Computed values

r²SCAN run on trigonal Ba2Sr5I12 (space group P-3m1) finished: mean atomic volume = 50.7 Å³/atom
r²SCAN run on monoclinic Y5Mo2O12 (space group C2/m) finished: mean atomic volume = 13.0 Å³/atom [experiment: volume = 13.10 Å³/atom (diffraction)]
r²SCAN run on orthorhombic TlBiF6 (space group Pmn21) finished: mean atomic volume = 13.2 Å³/atom
PBE run on hexagonal LaCu3Si2 (space group P6/mmm) finished: mean atomic volume = 16.3 Å³/atom
r²SCAN run on K5Ni2O6 (space group Cm) finished: mean atomic volume = 20.9 Å³/atom
r2SCAN+U run on tetragonal RbCuMnF6 (space group P-4m2) finished: mean atomic volume = 14.0 Å³/atom
r2SCANh run on rhombohedral CsSbF6 (space group R-3) finished: mean atomic volume = 18.0 Å³/atom [experiment: volume = 18.62 Å³/atom (diffraction)]
r2SCAN+rVV10 run on monoclinic K2CrS2F4 (space group C2/m) finished: mean atomic volume = 17.8 Å³/atom
r²SCAN run on hexagonal LuNi2Si (space group P63/mmc) finished: mean atomic volume = 14.8 Å³/atom
r²SCAN run on cubic SrPdO3 (space group Pm-3m) finished: mean atomic volume = 12.5 Å³/atom
r²SCAN run on TiCrC2 (space group P63/mmc) finished: mean atomic volume = 9.1 Å³/atom
r2SCAN+U+rVV10 run on tetragonal Rb2CoPdCl6 (space group P4/mmm) finished: mean atomic volume = 23.9 Å³/atom